crystal & space group & system & method & result & experiment \\
\hline
Hf$_3$UN$_4$ & Pm-3m & - & HISS & density of states within about 0.4 eV of the Fermi energy 0.266 states/eV per atom; isotropic shear modulus μ (Hill approximation) 197.0 GPa; E$_{Hill}$ 479.1 GPa; mixing energy relative to UN and HfN in the Fm-3m structure 76.18 meV atom⁻¹; Poisson's ratio (Voigt–Reuss–Hill average) 0.216; isotropic aggregate V$_P$ 6.184 km/s & - \\
silver sesquioxide (Ag$_2$O$_3$) & Fdd2 & - & r²SCAN & cell length a 10.49 Å; b-axis lattice constant 12.90 Å; c 3.695 Å; density ρ 7.002 g/cm³; average nearest-neighbor distance 1.982 Å; minimum atomic pair distance r$_{min}$ 1.959 Å & a = 10.49, b = 12.869, c = 3.664 Å (diffraction, on the paper's own axes), density = 7.084 g/cm³ \\
TaNb$_2$Mn$_3$ & P4/mmm & (110) slab, film thickness 6.4 Å & GGA-PBEsol & surface formation energy 3.0 J m⁻² & - \\
CoPt$_4$Ni & P4/mmm & (110) slab, film thickness 5.7 Å & PET-OMat-S (machine-learned potential) & surface formation energy 2.2 J m⁻² & - \\